ordered Al0.8In0.2N (space group No. 166) by GGA-PBEsol => effective mass of electrons 0.48 m0
NbRu (space group P4/mmm) by MACE-MPA-0 (machine-learned potential) => mean atomic volume 16.0 Å³ per atom; vs observed: volume = 15.21 Å³/atom (diffraction)
rutile TiO2 (space group P42/mnm), +5.4% shear strain between [110] and [001] by GGA-PBEsol (remark: doubtful) => wavenumber of the lowest-lying optical phonon at the Brillouin zone centre (negative if imaginary) -71.08 cm⁻¹
ordered Ge0.25Si0.75 (space group No. 160), at p = 4 GPa by Tersoff (force field) (remark: without LO-TO splitting) => highest optical phonon frequency at Γ 547 cm⁻¹; vs observed: Ge0.25Si0.75 (diamond-type random alloy, Fd-3m): highest zone-centre phonon = 502 cm⁻¹ (film, 300 K, Raman scattering)
half-Heusler MgAuSn, uniaxially strained by -1.2% along [110] by PBE+D3+SOC => electronic DOS in a window of about ±0.2 eV centered on the Fermi energy 0.335 states/eV per atom, average electron speed at the Fermi level 9.429 10⁵ m/s
MgZnPI (space group P3m1), -0.8% biaxial strain in the (0001) plane by GGA-PBEsol => strain energy per atom 1.214 meV atom⁻¹, average in-plane stress (σxx + σyy)/2 (tensile > 0) -0.814 GPa
α-cobalt (space group No. 194) by revPBE => wavenumber of the lowest-lying optical phonon at the Brillouin zone centre (negative if imaginary) 138.5 cm⁻¹
strontium scandium rhenium oxide Sr2ScReO6 (space group No. 225), (001) in-plane biaxial strain of +1.5% by r²SCAN (remark: doubtful) => electron spin polarization in an energy window around EF 99.56 %, maximum site-projected spin moment 1.560 μ_B
elpasolite Rb2KFeF6, in the Rb2KScF6 lattice by r²SCAN => maximum site-projected spin moment 4.269 μ_B
Sr3ZnPtO6 (space group R-3c) by GGA-PBE (remark: doubtful) => effective mass of electrons 0.41 m0
yttrium scandium indium nitride YScIn2N4 (space group No. 2) by LDA => calculated electronic band gap 0.77 eV
magnesium silicon phosphide (space group No. 33) by GGA-PBEsol (remark: without LO-TO splitting) => highest optical phonon frequency at Γ 493 cm⁻¹
MgSnSeTe (space group P-6m2) by rev-vdW-DF2 => formation energy per atom -0.45 eV/atom
In3Al3As2Sb4 (space group Cm), +2.25% uniaxial strain along [001] by GGA-PBE => unit-cell parameter a 19.10 angstrom, unit-cell edge length b 4.436 angstrom, c lattice constant 9.109 angstrom, ρ 4.715 g/cc, average nearest-neighbor distance ⟨dNN⟩ 2.678 angstrom, shortest Al nearest-neighbour distance 2.606 angstrom
iron (space group No. 225), (001) in-plane biaxial strain of +1.6%, no out-of-plane cell relaxation by GGA-PBEsol (remark: doubtful) => average nearest-neighbor distance ⟨dNN⟩ 2.425 angstrom, shortest Fe nearest-neighbour distance 2.425 angstrom, longest center-to-vertex distance in the Fe coordination polyhedron 2.444 angstrom
calcium cadmium fluoride CaCdF4 (space group No. 123), (100) in-plane biaxial strain of -1.6% by LDA => effective mass of electrons 0.49 m0
Si7C (space group No. 215) by GGA-PBEsol => mean atomic volume 17.2 Å³ per atom
tungsten disilicide (space group No. 225) by GGA-PBE => electronic DOS in a window of about ±0.2 eV centered on the Fermi energy 0.840 states/eV per atom, energy per atom referenced to the MoSi2-type structure 863.4 meV atom⁻¹
normal spinel magnesium orthostannate by GGA-PBE => ρ 4.712 g/cc, average nearest-neighbor distance ⟨dNN⟩ 2.024 angstrom, unit-cell parameter a 8.672 angstrom, average Sn-site bond length (4 nearest neighbors) 1.993 angstrom; vs observed: density = 4.864 g/cm³ (spinel, X-ray density), a = 8.601 Å (spinel)
Cd3SSeTe (space group P3m1) by r²SCAN => bulk modulus B 50 GPa
platinum diselenide (space group No. 164), in the PtS2 lattice by rSCAN => electronic DOS in a window of about ±0.2 eV centered on the Fermi energy 0.245 states/eV per atom
Mg2TaSb3O12 (space group Cmm2) by MACE-MPA-0 (machine-learned potential) => Voigt–Reuss–Hill shear modulus 92.63 GPa, Young's modulus E in the Hill approximation 233.5 GPa, Poisson's ratio (Voigt–Reuss–Hill average) 0.260, speed of sound (longitudinal, polycrystalline) 6.773 km/s, vt (polycrystal) 3.856 km/s, θD from the mean sound velocity 562.9 K
ordered Ta0.5Nb0.5N (space group No. 44) by GGA-PBEsol => effective mass of electrons 0.45 m0
Bi2ScIn3Sb2Te12, two-dimensional crystal, +3% equibiaxial in-plane strain by r2SCAN+rVV10 => electron affinity χ 5.12 eV
Zr5SiN8 (space group No. 216) by GGA-PBEsol => effective mass of electrons 0.25 m0
CoAg (space group P4/mmm), on the lattice of CoPt by WC => magnetic moment per atom 0.83 Bohr magnetons per atom
TlGaSSe (space group No. 187), uniaxially strained by -1% along [1-100] by PBE+D4 => calculated electronic band gap 0.00 eV
silver telluride (space group No. 64) by GGA-PBEsol => bulk modulus B 68 GPa; vs observed: Ag2Te (monoclinic beta-Ag2Te, P21/c): bulk modulus = 66.48 GPa (powder, 300 K, high-pressure XRD)
SbVSe2Te2 (space group No. 10), (100) in-plane biaxial strain of +2% by GGA-PBEsol => electronic DOS in a window of about ±0.4 eV centered on the Fermi energy 0.513 states/eV per atom, maximum site-projected spin moment 1.127 μ_B, average in-plane stress (σxx + σyy)/2 (tensile > 0) 1.692 GPa
Mg3SnSe2Te2 (space group Pmmm), +0.75% uniaxial strain along [001] by r²SCAN => mean atomic volume 25.4 Å³ per atom
C15 ZrV2 (space group No. 227), (001) in-plane biaxial strain of -3.6%, no out-of-plane cell relaxation by AM05 => electronic DOS in a window of about ±0.2 eV centered on the Fermi energy 1.605 states/eV per atom, strain energy per atom 43.91 meV atom⁻¹, average in-plane stress (σxx + σyy)/2 (tensile > 0) -13.37 GPa
ordered Cs0.6Rb0.4Cl (space group No. 123) by LDA => calculated electronic band gap 4.48 eV